DFT results

Within DFT (r2SCAN), Ti8SnO (C2221) is found to have a mean atomic volume of 16 Å³ per atom.

thiospinel CuIr2S4 (Fd-3m) was studied in r²SCAN+rVV10, where its mean atomic volume equals 17 Å³ per atom. Experiment gives it a volume of 17.05 Å³/atom (295 K, diffraction).

Within DFT (r2SCAN), Mg15Si (P-6m2) is found to have a mean atomic volume of 22 Å³ per atom.

Within DFT (r2SCAN), orthorhombic Cr2CoB2 (Cmmm) is found to have a mean atomic volume of 9 Å³ per atom.

Within DFT (r2SCAN), monoclinic K16Mo7O29 (Pm) is found to have a mean atomic volume of 19 Å³ per atom.

Within DFT (r2SCAN), monoclinic Al3Mo8N16 (P2/m) is found to have a mean atomic volume of 11 Å³ per atom.

Y2Si4N7 (P1) was studied in DFT (r2SCAN), where its mean atomic volume equals 12 Å³ per atom.

monoclinic Li4B4C4H (Cm) was studied in DFT (r2SCAN), where its mean atomic volume equals 7 Å³ per atom.